First-principles data

Q: What does r²SCAN give for cubic Sr₃Ta₄O₁₂ (Im3̄m)?
A: The bulk modulus B is 193 GPa.

Task: estimate the the study of a defect (r²SCAN+rVV10, along one configuration coordinate) result for Cr on Sb's site in Sb4Se3S3 (Pmc21).
Answer: FWHM of the defect emission band at 300 K 0.37 eV and Huang-Rhys factor of the defect 22.8

Task: estimate the r²SCAN result for tetragonal CsYSe₄ (P4/nbm).
Answer: ρ 4.99 g/cm3, energy above the convex hull of competing phases 5 meV per atom and E_coh 3.85 eV atom⁻¹

Task: estimate the r²SCAN+rVV10 result for a (101̄)-oriented surface of monoclinic VS₃ (P2₁/m).
Answer: specific surface energy 0.35 J/m2

Task: estimate the r²SCAN result for trigonal Ge₂Sb₂S₅ (P3̄m1).
Answer: ΔEf -0.16 eV atom⁻¹

Q: What does r²SCAN give for hexagonal YCo₃Ga₂ (P6/mmm)?
A: The ρ is 7.57 g/cm3, the energy above the convex hull of competing phases is 76 meV per atom, the E_coh is 4.31 eV atom⁻¹ and the DOS(EF) is 0.56 per eV per atom.

Q: What does r²SCAN give for a (010)-oriented surface of monoclinic Ag₂HgSnSeS₃ (Cm)?
A: The Ead (intact H₂, r2SCAN) is -0.06 eV.

Q: What does r²SCAN+rVV10 give for orthorhombic La₃Pt₂Cu (Pnma) (remark: the magnetic order is undecided)?
A: The largest atom-resolved magnetic moment is 0.03 μ_B, the μ_0M_s is 0.02 T and the absolute DOS spin polarization at EF is 9 %.

Q: What does r²SCAN+rVV10 give for a (213̄0)-oriented surface of hexagonal TlMo₃Te₃ (P6₃/m)?
A: The specific surface energy is 0.32 J/m2.

Task: estimate the r²SCAN+rVV10 result for Fe(N2H5)2(SO4)2 (P-1).
Answer: ρ 2.45 g/cm3, energy above the convex hull of competing phases 110 meV per atom and E_coh 3.94 eV atom⁻¹

Q: What does HSE give for monoclinic NdTaO₄ (C2/c)?
A: The volume is 13.2 Å3/atom.
When it is measured, the volume is 13.06 Å³/atom (diffraction).

Task: estimate the r²SCAN result for monoclinic V₂P₅O₁₆ (P2/c).
Answer: ρ 2.67 g/cm3, energy above the convex hull of competing phases -3 meV per atom, E_coh 5.53 eV atom⁻¹ and DOS(EF) 0.18 per eV per atom

Task: estimate the r²SCAN+rVV10 result for Ruddlesden-Popper Ba₂PbO₄ (I4/mmm).
Answer: elastic shear modulus 49 GPa and tensile modulus 126 GPa

Q: What does r²SCAN+rVV10 give for trigonal Mg₂Al₂Se₅ (P3̄m1)?
A: The ρ is 3.97 g/cm3, the energy above the convex hull of competing phases is 18 meV per atom and the E_coh is 3.94 eV atom⁻¹.

Q: What does r²SCAN+rVV10 give for monoclinic Cu₂Ga₂TeS₃ (C2)?
A: The bulk modulus B is 79 GPa.

Q: What does an optimally tuned hybrid with spin-orbit coupling give for cubic BaSrHfSnO₆ (F4̄3m)?
A: The calculated electronic band gap is 6.56 eV.

Task: estimate the r²SCAN+U result for alpha-MnMoO₄ (C2/m).
Answer: ΔEf -2.05 eV atom⁻¹
When it is measured, the formation enthalpy is -290.7 kcal/mol (298 K).

Q: What does LDA give for AuCu3-type ScGa₃?
A: The total magnetic moment per atom is 0.00 Bohr magnetons per atom.

Q: What does r²SCAN give for a (201̄)-oriented surface of monoclinic Y₃AgGa₃ (C2/m)?
A: The work function is 3.13 eV.

Task: estimate the r²SCAN+rVV10 result for Zn₂SiO₄-III.
Answer: volume 12.2 Å3/atom
In the lab, Zn2SiO4 (R-3) shows a volume of 12.52 Å³/atom (diffraction).

Q: What does r²SCAN give for triclinic Cu₁₃Ge₂ (P1̄)?
A: The ΔEf is 0.02 eV atom⁻¹.

Q: What does r²SCAN give for tetragonal RuSn₂ (I4/mcm)?
A: The ΔEf is -0.09 eV atom⁻¹.

Task: estimate the the study of a defect (r²SCAN, against HSE06's band edges) result for an In-on-Si substitution (In_Si) in 8H-SiC (P6₃mc).
Answer: mid-gap defect formation energy in the most favourable chemical-potential limit 3.56 eV

Task: estimate the r²SCAN result for trigonal Cs₂₄Pr₈InSb₁₅O₄₈ (P3m1) (remark: 4f moments left out).
Answer: total magnetic moment per atom 0.00 Bohr magnetons per atom

Task: estimate the r²SCAN result for orthorhombic Li₂La₃Al₉ (Immm).
Answer: average vacancy-set energy 1.37 eV

Q: What does r²SCAN give for monoclinic Y₁₅FeO₁₆(O₂)₈ (Cm)?
A: The volume is 12.7 Å3/atom.

Task: estimate the HSE06+D3 result for cubic ordered Hg₀.₇₅Cd₀.₂₅Te (P4̄3m).
Answer: volume 33.4 Å3/atom

Task: estimate the r²SCAN result for tetragonal Co₄Zn (I4/m).
Answer: volume 11.2 Å3/atom

Task: estimate the r²SCAN result for Au2HfAl (Fm-3m).
Answer: ΔEf -0.54 eV atom⁻¹

Q: What does HSE give for orthorhombic Zr₃N₄ (Pnma)?
A: The calculated smallest valence-to-conduction band separation at the same k-point is 0.65 eV, the ρ is 6.71 g/cm3 and the energy above the convex hull of competing phases is 72 meV per atom.
Experimentally, Zr3N4 (cubic (c-Zr3N4), I-43d) has a band gap of 1.6 eV and a density of 7.15 g/cm³.

Task: estimate the r²SCAN+rVV10 result for orthorhombic YSeI (Pmmn).
Answer: volume 35.1 Å3/atom

Q: What does r²SCAN give for monoclinic Ag₂Al₂TeS₃ (C2)?
A: The volume is 23.3 Å3/atom.